* triclinic C6H6AlIO2 in P-1, #2, under 1 GPa pressure: rVV10 volume 11 Å³/atom
* cubic CuTi3 in Pm-3m, #221: EAM (force field) volume 16 Å³/atom; vs measured: CuTi3 (P4/mmm): volume 15.53 Å³/atom (diffraction)
* trigonal ordered W0.5Mo0.5Se0.25Te1.75 in P3m1, #156, uniaxial [1-100] strain of -1%: DFT-LDA hole mass (harmonic mean over directions) 1.657 m_e
* triclinic GaInZnSe3Te in P1, #1, ordered P1 structure with 50% unlike-atom pairs: evGW@r2SCAN calculated band gap 2.0 eV